Computed values

CuRb2Se4Ta (Fddd, No. 70) by DFT-r2SCAN → average volume per atom 31.6 Å³/atom; vs experiment: volume 31.01 Å³/atom (diffraction)
Ga6Lu2Mn (Fm-3m, No. 225) by DFT-PBE → maximum local moment m_max 2.30 μ_B, μ_0M_s 0.16 T, absolute spin polarisation at the Fermi level 2 %, energy of the lowest non-ferromagnetic order relative to the ferromagnetic state 103 meV per magnetic atom
CCoMn2Zn (P4/mmm, No. 123) by DFT-r2SCAN → average volume per atom 11.8 Å³/atom
Mn2MoO5 (I41/amd) by a study of an altermagnet's splitting in HSE06 (with r2SCAN's k-mesh correction) (remark: from a coarse k-mesh) → HSE06-calculated average altermagnetic (AM) splitting of opposite-spin bands 0.049 eV
FeHg2O6W (P-1, No. 2), double counting: following, kelvin: 600 by PBEsol+DMFT at 600 K → magnetic-ion PDOS normalized to the total DOS at the poorer DMFT gap edge (0 when the gap is absent or determined by a wide band) 5 %
WOsSi (F-43m) by rev-vdW-DF2 → average volume per atom 16.7 Å³/atom
FeSb2 (Pnnm, No. 58) by DFT-PBE → magnetic moment per atom 0.00 Bohr magnetons per atom
BrF3RbSb (P-1, No. 2) by DFT-r2SCAN → mass per unit volume 4.23 g/cc, energy relative to competing phases -17 meV per atom, E_coh per atom 3.58 eV per atom; vs experiment: density 4.23 g/cm³ (triclinic, single crystal, measured density)
ClHg (P62, No. 171) by r2SCAN+rVV10 → magnetic moment per atom 0.00 Bohr magnetons per atom
O4RhV (Cmm2, No. 35) by DFT-r2SCAN → enthalpy of formation -1.82 eV per atom
EuThRh2H6 (Fm-3m) by DFT-r2SCAN → average volume per atom 10.5 Å³/atom
Rh2SbTe2 (C2/m, No. 12) by r2SCAN+rVV10 → average volume per atom 21.9 Å³/atom
CdO7S2 (P21/c, No. 14) by DFT-r2SCAN → electronic dielectric permittivity εel (r2SCAN meta-GGA) 2.51
BaSb3U (I4/mmm, No. 139) by DFT-PBE → mass per unit volume 7.05 g/cc, energy relative to competing phases 235 meV per atom, E_coh per atom 3.59 eV per atom, Fermi-level density of states 1.63 per eV per atom
ordered Te4I0.5Br0.5 (P1, No. 1) by r2SCAN+rVV10 → mass per unit volume 5.78 g/cc, energy relative to competing phases 34 meV per atom, E_coh per atom 2.31 eV per atom
Cs2K7Br9 (Amm2) by r2SCAN+rVV10 → mass per unit volume 2.82 g/cc, energy relative to competing phases 83 meV per atom, E_coh per atom 3.10 eV per atom